Simulation summary

Measurements on CuGaS2 (chalcopyrite, I-42d) find a highest zone-centre phonon of 372 cm⁻¹ (Raman spectroscopy).
Q: What does PET-MAD-S 1.6 (machine-learned potential) give for CuGaS$_{2}$ (P3m1, #156) (remark: without LO-TO splitting)?
A: The highest zone-center phonon is 398 cm⁻¹.

Q: What does PET-OMat-S (machine-learned potential) give for B1 ZrN (+3% uniaxial strain along [111], other dimensions held) (remark: without LO-TO splitting)?
A: The highest zone-center phonon is 440 cm⁻¹.

Task: estimate the MACE-MPA-0 (machine-learned potential) result for TiRuIrAl (P4mm, #99) (+2.4% biaxial strain in the (110) plane) (remark: without LO-TO splitting).
Answer: highest zone-center phonon 335 cm⁻¹

Task: estimate the EAM (force field) result for Au$_{2}$Pb (Fd$\bar{3}$m, #227) (+0.8% biaxial strain in the (001) plane) (remark: without LO-TO splitting).
Answer: highest zone-center phonon 126 cm⁻¹